First-principles data

[PBEsol] (100) Hf₃Ge₂ surface [No. 127], 14.2 Å film: density of electronic states g(E) within roughly 0.2 eV on either side of the Fermi level = 0.805 states/eV per atom
[r2SCAN] (11-20) Ti₂AlN surface [No. 194], 7.5 Å film: density of electronic states g(E) within roughly 0.2 eV on either side of the Fermi level = 0.602 states/eV per atom
[PBE] (111) bcc niobium surface, 6.6 Å film: density of electronic states g(E) within roughly 0.2 eV on either side of the Fermi level = 0.973 states/eV per atom
[PBE] Co (cobalt) [No. 225], (111) slab, 4.0 Å film: density of electronic states g(E) within roughly 0.2 eV on either side of the Fermi level = 0.748 states/eV per atom, spin polarisation of the electronic states near the Fermi level = -56.86 %, highest spin moment of any atom = 1.736 μ_B
[LDA (VWN)] Hf₂TiSe₆ [No. 148], ultrathin sheet, 2 layers (remark: doubtful): density of electronic states g(E) within roughly 0.2 eV on either side of the Fermi level = 0.132 states/eV per atom
[r2SCAN] B19 TiAu [No. 51]: density of electronic states g(E) within roughly 0.2 eV on either side of the Fermi level = 0.678 states/eV per atom, mean Fermi velocity ⟨v_F⟩ = 3.664 10⁵ m/s, spin polarisation of the electronic states near the Fermi level = 32.25 %, highest spin moment of any atom = 0.817 μ_B [measured: ordered moment = 0.15 μB (orthorhombic Pmma, for Ti, neutron diffraction)]
[rev-vdW-DF2] ZrSnS2Se2 [Cm], sheet, 2 layers: density of electronic states g(E) within roughly 0.2 eV on either side of the Fermi level = 0.164 states/eV per atom
[LDA] GaBi, (110) film, about 9 Å thick, with P for the outermost Bi (remark: doubtful): density of electronic states g(E) within roughly 0.2 eV on either side of the Fermi level = 0.114 states/eV per atom